Computed values

| crystal | symmetry | functional | result | experimental value |
|---|---|---|---|---|
| hexagonal ordered Hf₀.₅Zr₀.₅P | P6₃mc | r2SCAN | nearest-neighbour Hf–P distance 2.56 Å; nearest-neighbour Zr–P distance 2.59 Å | - |
| cubic iron(III) fluoride | Pm-3m | r²SCAN+U | largest magnetic moment from the spin density integrated over an atomic sphere 4.08 μB | FeF3 (Fd-3m): ordered moment = 3.32 μB (for Fe, by neutron scattering) |
| Sr3Pd4Bi4 | Immm | r²SCAN+rVV10 | ⟨q_Bader⟩(Sr) 1.43 e; ⟨q_Bader⟩(Pd) -0.70 e; ⟨q_Bader⟩(Bi) -0.37 e | - |
| Hf2RhPd5 | Pbam | r2SCAN | nearest-neighbour Hf–Rh distance 2.73 Å; nearest-neighbour Hf–Pd distance 2.78 Å; first-neighbor distance r(Pd–Pd) 2.78 Å | - |
| hexagonal Y₆GaAs₂ | P-62m | r²SCAN+rVV10 | average volume per atom 25.3 Å^3/atom | - |
| tetragonal La₅Pt₂Sb | I4/mcm | r2SCAN | total spin magnetic moment with spin-orbit coupling 0.52 μB per formula unit | - |
| orthorhombic MgTi₂O₂(PO₄)₂ | Fdd2 | HSE06 | calculated direct gap Eg^dir 4.68 eV; calculated electronic band gap Eg with SOC included 4.67 eV | MgTi2O2(PO4)2 (P21/c): band gap = 3.37 eV (powder, diffuse reflectance) |
| Pd5ZnIn2 | Pbam | r2SCAN | real part of the relative permittivity at 633 nm -11; Im(ε) at 633 nm 16 | - |
| tetragonal HfNiZn₅ | P4/mmm | r2SCAN | abs(CQ) for Ni 1.36 MHz; max. NQR freq. (Ni) 0.682 MHz | - |
| Cu14GeSi | Amm2 | r2SCAN | Vzz at the Ge nucleus 3.50 ×10²¹ V/m²; electric field gradient asymmetry η at the germanium nucleus 0.39; abs(CQ) for Ge 16.6 MHz; max. NQR freq. (Ge) 2.73 MHz; Vzz at the Si nucleus 1.98 ×10²¹ V/m²; electric field gradient asymmetry η at the silicon nucleus 0.36 | - |
| CrB-type YCo | - | r2SCAN | Bader volume averaged over Y sites 17.6 Å³; Bader volume averaged over Co sites 24.2 Å³ | - |
| monoclinic magnesium gallate (MgGa₂O₄) | Cm | r2SCAN | ∂Eg/∂p 41.7 meV/GPa; calculated band gap volume deformation potential -8.04 eV; calculated derivative of the smallest direct gap with respect to ln V -8.00 eV; bulk modulus (K) 193 GPa | MgGa2O4 (spinel, Fd-3m): bulk modulus = 192 GPa (single crystal, 298 K, calculated from measured stiffnesses) |